| Crystal | Space group | Case | Method | Result | experiment |
|---|---|---|---|---|---|
| rhombohedral Ge3Sn6C | R3m, #160 | under 1.5 GPa | HSE06 | volume per atom 26.7 Å³ per atom | - |
| Pt2CuGa | P4/mmm | - | PBEsol | ρλ perpendicular to the c-axis 24.59 10⁻¹⁶ Ω m²; ρ_0λ along c 17.21 10⁻¹⁶ Ω m² | - |
| tetragonal Ta-Ru-Al compound Ta4Ru3Al | P4/mmm, #123 | - | LDA | electronic DOS in a window of about ±0.2 eV centered on the Fermi energy 0.963 states/eV per atom | - |
| orthorhombic ordered AlAs0.4Sb0.6 | Imm2, #44 | - | GW (G0W0 from r2SCAN) | calculated min. direct gap 1.595 eV | - |
| orthorhombic ordered Ba0.25Sr0.75Sn0.25Ge0.75 | Pmm2, #25 | - | PET-MAD-S 1.6 (machine-learned potential) | formation energy -0.74 eV atom⁻¹ | - |
| orthorhombic Rh-Mg compound Rh5Mg | Cmmm, #65 | - | HSE06 | lowest zone-center optical phonon frequency (negative if imaginary) 101.0 1/cm | - |
| monoclinic ordered LiGaS1.5Se0.5 | C2, #5 | - | r2SCAN | average high-frequency dielectric constant 4.768; orientationally averaged refractive index in the long-wavelength limit 2.184 | - |
| trigonal Co-Al compound Co7Al2 | P-3m1, #164 | - | r2SCAN | bulk modulus 179 GPa | - |
| normal spinel Mg2SnO4 | Fd-3m, #227 | - | PET-OMat-S (machine-learned potential) | κ_l,avg (300 K) 22.41 W/(m K); average lattice thermal conductivity of the isotopically pure crystal at 300 K 23.36 W/(m K) | - |
| Li4SrAs2 | R-3m | - | r2SCAN | reciprocal of the direction-averaged inverse hole effective mass 0.395 m0 | - |
| CaMgC2N4 | P2/m | - | r2SCAN | volume per atom 12.6 Å³ per atom | - |
| trigonal Mg-Ir-Cu compound Mg6IrCu2 | P-3m1, #164 | - | r2SCAN | density 5.036 g/cc; mean nearest-neighbor separation 2.672 Å; length of lattice vector a 4.557 Å; cell parameter along the c axis 8.526 Å; mean bond length between the Cu site and its 14 nearest neighbours 2.982 Å | - |
| orthorhombic W3S8O | Cmmm, #65 | - | GFN1-xTB (tight binding) | lowest zone-center optical phonon frequency (negative if imaginary) -513.6 1/cm | - |
| monoclinic potassium thallium indium iodide (K2TlInI4) | P2/m, #10 | - | WC | calculated band gap E_g 2.54 eV | - |
| zincblende InSb | F-43m, #216 | uniaxial strain ∥ [110]: -1% | PBEsol | volume per atom 34.5 Å³ per atom | unstrained InSb (F-43m): volume = 33.98 Å³/atom (diffraction) |
| GaB2P3 | P3m1 | +1.6% biaxial strain in the (0001) plane | LDA | strain energy E_s 6.064 meV atom⁻¹; mean in-plane stress (negative in compression) 4.382 GPa | - |